Within r²SCAN+SOC, Sr$_{2}$SnSb$_{2}$ (100) [P4/mbm] (t$_{film}$ = 8.2 Å) is found to have a surface energy per unit area of 0.49 J/m2.

Within r²SCAN+D3(BJ), the neutral point defect Al$_{\mathrm{Pd}}$ in Ca$_{2}$Pt$_{3}$PdAl$_{4}$ [P$\bar{4}$m2] (periodic cell with 40 atoms) is found to have a DOS within ~0.4 eV of E$_{F}$ of 0.454 states/eV per atom.

In substituting for Zn in Mg5ZnO6 [R32] (1 in 4) was studied in DFT-HSE06 (remark: doubtful: it includes the strain energy of another functional's geometry), where its substitution energy equals 2.45 eV.

A neutral Zn-on-Rh antisite in La2Rh3Zn [R-3m] (24-atom cell) was studied in DFT-r2SCAN, where its DOS within ~0.4 eV of E$_{F}$ equals 0.437 states/eV per atom.

Within DFT-PBEsol, AlIn$_{2}$B$_{3}$P$_{3}$Sb$_{3}$ [P31m] is found to have a formation enthalpy of 0.08 eV per atom.

Ru substituting for Cd in CdSe [Fm-3m] (3.7% Ru) was studied in mTASK (remark: doubtful), where its total magnetic moment per cell equals 0.294 μ_B and its maximum spin magnetic moment on a single atom equals 0.265 μ_B.

lutetium sesquitelluride (010) [Fddd] (t$_{film}$ = 11.9 Å) was studied in WC, where its EA equals 4.14 eV.

Within DFT-r2SCAN, the neutral point defect V$_{\mathrm{Zn}}$ (site 2 of 2) in BeZn$_{3}$S$_{2}$Se$_{2}$ [Cmm2] (periodic cell with 32 atoms) (remark: doubtful: the moment doesn't fit the electron count, so bands are partly filled on this k-mesh) is found to have a total magnetic moment per cell of 0.889 μ_B and a maximum spin magnetic moment on a single atom of 0.152 μ_B.

Within DFT-PBEsol, Nb2PdSi2 [P4/mbm] is found to have an atomic volume of 14.9 A^3/atom.

Within DFT-PBEsol, the neutral point defect V$_{\mathrm{Y}}$ in a sheet of YHSe$_{2}$ (periodic cell with 32 atoms) is found to have a total magnetic moment per cell of 1 μ_B and a maximum spin magnetic moment on a single atom of 0.138 μ_B.

wurtzite HgS [P63mc] was studied in DFT-PBEsol, where its atomic volume equals 25.5 A^3/atom. Experiment gives HgS (F-43m) a volume of 25.05 Å³/atom (diffraction).

Within DFT-r2SCAN, Sc$_{3}$Au$_{2}$Ga$_{4}$ (001) [C2/m] (t$_{film}$ = 14.6 Å) is found to have a surface energy per unit area of 1.13 J/m2.